compound, space group, case, method, remark, result, experiment
CaTi2In2Ga2, Imm2, -, HSE06, -, theoretical electronic band gap 0.00 eV, -
Ti2PtNiGe2, P-4m2, "As at the Ge position, 1-in-8 replacement", HSE06, -, theoretical max. energy gap near E_F 0.436 eV; theoretical E_LUMO − E_HOMO 0.000 eV, -
Zr4Al, I4/m, -, r²SCAN+rVV10, -, density of states within about 0.2 eV of the Fermi energy 1.191 states/eV per atom, -
Au2Sb, P63/mmc, "(11-20) surface, 4.2 Å film", MS-PBEl, -, theoretical electronic band gap 0.00 eV, -
GeSb2Se4, R3m, -, r²SCAN+rVV10, -, E_f -0.23 eV atom⁻¹, -
RuIr(10-10), P-3m1, 9.4 Å slab, r²SCAN, -, density of states within about 0.2 eV of the Fermi energy 1.286 states/eV per atom, -
YInIr2O7, Imma, -, HSE06, -, volume 11.5 Å^3/atom, -
Ca4ZnAl(110), P4/mmm, 7.8 Å slab, LDA, doubtful: it includes the strain energy of another functional's geometry, surface formation energy 0.69 J/m², -
LaPt3Au, Imm2, -, PET-MAD-S 1.6 (machine-learned potential), -, E_f -0.62 eV atom⁻¹, -
ScGa2AlN4, Pm, "Hf at the Sc position, 1-in-4 replacement", rSCAN, doubtful, total magnetic moment per cell 0.427 μB; maximum local spin moment 0.075 μB, -
SrSnO3 (strontium stannate), Cmcm, "(110) slab, 6.1 Å slab", r²SCAN+D3(BJ), -, ionization potential 5.73 eV, "SrSnO3 (Pnma): ionisation energy 7.923 eV (film, 11 nm, in situ UPS)"
Han purple (BaCuSi2O6), I4/mmm, "neutral vacancy on the Si sublattice, 40-atom cell, μ_i = μ_i(pure element)", PET-OMat-S+D3(BJ) (machine-learned potential), -, formation energy E_f 11.39 eV, -
BaMgZnGa2, I-4m2, "Al at the Ga position, doped with 10% aluminum", PBEsol, -, density of states within about 0.4 eV of the Fermi energy 0.493 states/eV per atom, -
Sn3Ge3Se4Te2, Cm, "Bi at the Te position (next to 4 Ge and 2 Sn), 1-in-6 replacement", r²SCAN-L, doubtful: it includes the strain energy of another functional's geometry, substitution energy E_sub 1.10 eV, -
YbMgGe, Pnma, "neutral Ge on the Mg site, supercell of 24 atoms", PBEsol, -, density of states within about 0.4 eV of the Fermi energy 4.446 states/eV per atom, -
beta-lutetium pyrosilicate, -, "Rh at the Lu position, 1-in-6 replacement", r²SCAN, -, substitution energy E_sub 8.95 eV, -